Calculated properties

compound & space group & system & functional & remark & result & experiment \\
\hline
rhombohedral NaCrSe2 & R-3m & - & DFT-r2SCAN & - & lattice parameter a 3.758 Å; unit-cell parameter c 20.25 Å; mass per unit volume 4.684 g/cm³; average nearest-neighbour interatomic distance 2.663 Å; min. Se–1NN distance 2.566 Å; first-shell Se bond distance (max.) 2.566 Å & a = 3.729 Å (α-NaFeO2 type, hexagonal axes) \\
tetragonal Pt3Ni3GeSi2 & I-4m2 & +1.5% biaxial strain in the (001) plane, other dimensions held & DFT-PBEsol & - & average nearest-neighbour interatomic distance 2.397 Å; min. Si–1NN distance 2.368 Å; first-shell Si bond distance (max.) 2.409 Å & - \\
GeBiInTe4 & - & sheet, -0.5% biaxial strain in its plane & PBE0 & doubtful: the k-points may have missed a band edge, or a crossing of bands & ionization potential (IP) 5.53 eV & - \\
orthorhombic InGaPSb & Pmm2 & -1% biaxial strain in the (001) plane & DFT (LDA) & - & average volume per atom 26.0 Å3/atom & - \\
cubic Y3InP4 & Pm-3m & - & DFT-PBEsol & - & DOS within ~0.2 eV of EF 0.223 states/eV per atom; GH 48.70 GPa; E_Hill 122.9 GPa; stiffness matrix element C11 194.1 GPa; stiffness matrix element C12 31.79 GPa; stiffness matrix element C44 34.14 GPa & - \\
rock-salt titanium monocarbide & Fm-3m & - & PET-OMat-S (machine-learned potential) & - & average volume per atom 10.2 Å3/atom & volume = 10.13 Å³/atom (diffraction) \\
orthorhombic LaYAl2O6 & Imm2 & - & DFT-PBE & - & first-shell O bond distance (max.) 1.949 Å & - \\
cubic Zr3VO8 & Pm-3m & - & DFT-PBE & - & DOS within ~0.4 eV of EF 0.214 states/eV per atom; spin polarization P close to the Fermi level 98.93 %; largest on-site spin moment 1.229 μB & - \\
In2Al2P3Sb & Amm2 & - & DFT-PBEsol & - & formation energy per atom -0.25 eV atom⁻¹ & - \\
Ta2Ru3Al3 & Pmmm & - & PET-OMat-S (machine-learned potential) & - & formation energy per atom -0.44 eV atom⁻¹ & - \\
hexagonal TaSnTe4 & P-6m2 & +1.5% shear strain between [11-20] and [0001] & rev-vdW-DF2 & - & average nearest-neighbour interatomic distance 2.944 Å; min. Ta–1NN distance 2.810 Å; first-shell Ta bond distance (max.) 2.813 Å & - \\
tetragonal FeCu3 & P4/mmm & +2.4% biaxial strain in the (001) plane, other dimensions held & DFT-PBEsol & doubtful & E_strain 13.99 meV per atom & - \\
hexagonal PbSe (lead(II) selenide) & P63/mmc & - & rev-vdW-DF2 & - & average volume per atom 36.0 Å3/atom & PbSe (Fm-3m): volume = 28.67 Å³/atom (298 K, diffraction) \\
Ag & C2/m & -1.2% biaxial strain in the (001) plane & CHGNet 0.3.0 (machine-learned potential) & doubtful & average volume per atom 17.9 Å3/atom & unstrained Ag (Fm-3m): volume = 17.06 Å³/atom (diffraction) \\
tetragonal ZrGeTe & P4/nmm & -2.4% uniaxial strain along [001] & PBE+D3(BJ) & - & average volume per atom 20.7 Å3/atom & unstrained ZrGeTe (P4/nmm): volume = 21.42 Å³/atom (diffraction) \\
wurtzite indium(III) arsenide & P63mc & +3% biaxial strain in the (0001) plane & LAK & - & average volume per atom 31.5 Å3/atom & unstrained InAs (F-43m): volume = 27.79 Å³/atom (diffraction) \\
rhombohedral GaBAsSb & R3m & at 1 GPa & RPBE & - & DOS within ~0.2 eV of EF 0.373 states/eV per atom & - \\
tetragonal Mg3MnTe4 & P-4m2 & +1.5% biaxial strain in the (001) plane & DFT-PBE & - & largest on-site spin moment 4.180 μB; E_strain 1.581 meV per atom; half-trace of the in-plane stress tensor (compression negative) 0.508 GPa & - \\
CoPtPdAg & Pmmm & - & PET-OMat-S (machine-learned potential) & - & average volume per atom 15.1 Å3/atom & - \\
trigonal Cd2Bi2Se5 & P-3m1 & - & DFT (LDA) & - & average volume per atom 24.8 Å3/atom & - \\
BaSrZr2O6 & P4/mmm & -0.75% biaxial strain in the (001) plane & DFT-PBE & - & strain perpendicular to the (001) plane 0.390 % & - \\
hexagonal MgBi & P-6m2 & - & DFT (LDA) & - & minimum optical phonon frequency ω_min at the Γ point (imaginary modes negative) 117.1 1/cm & - \\
tetragonal Cs3Rb2Br2I3 & I4/mmm & - & PET-OMAD-S (machine-learned potential) & - & GH 4.65 GPa; E_Hill 12.15 GPa; stiffness matrix element C11 16.70 GPa; stiffness matrix element C12 11.65 GPa; stiffness matrix element C13 2.88 GPa; stiffness matrix element C33 25.18 GPa & - \\
hexagonal Ti2Al3C4 & P63/mmc & -0.5% biaxial strain in the (11-20) plane & DFT-PBE & - & lattice parameter a 3.245 Å; unit-cell parameter c 21.23 Å; mass per unit volume 3.840 g/cm³; average nearest-neighbour interatomic distance 2.041 Å; min. Al–1NN distance 1.877 Å; first-shell Al bond distance (max.) 2.035 Å & - \\
tetragonal HfGeN2 & P4/mmm & - & DFT-PBEsol & doubtful: two programs disagree under PBEsol; without LO-TO splitting & top zone-centre optical mode 448 1/cm & - \\
L12 Ni3Fe & - & - & DFT-r2SCAN & - & magnetic moment 1.33 μ_B/atom & saturation moment per atom = 1.2 μB (Cu3Au type, 0 K, ordered state) \\
hexagonal MoReTe4 & P-6m2 & - & rev-vdW-DF2 & - & average volume per atom 25.5 Å3/atom & - \\
TaMo & Cmmm & - & DFT-PBE & - & DOS within ~0.2 eV of EF 0.726 states/eV per atom; mean Fermi speed 6.453 10⁵ m/s & - \\
monoclinic TaW4 & C2/m & -2.4% biaxial strain in the (001) plane & PET-OMat-S (machine-learned potential) & - & E_strain 25.22 meV per atom; half-trace of the in-plane stress tensor (compression negative) -10.47 GPa & - \\
SiO2 & I41/amd & - & DFT-PBE & - & formation energy per atom -2.50 eV atom⁻¹ & SiO2 (alpha, P3121): formation enthalpy = -910.94 kJ/mol (298 K) \\
rock-salt aluminum nitride & - & - & DFT (LDA) & - & GH 242.8 GPa; E_Hill 559.1 GPa; stiffness matrix element C11 466.7 GPa; stiffness matrix element C12 167.8 GPa; stiffness matrix element C44 336.0 GPa & AlN (P63mc): shear modulus = 131 GPa; AlN (phase not stated): Young's modulus = 310 GPa (ceramic, liquid-phase sintered) \\
hcp rhenium & P63/mmc & +1.6% uniaxial strain along [1-100] & DFT-PBE & without LO-TO splitting & top zone-centre optical mode 114 1/cm & - \\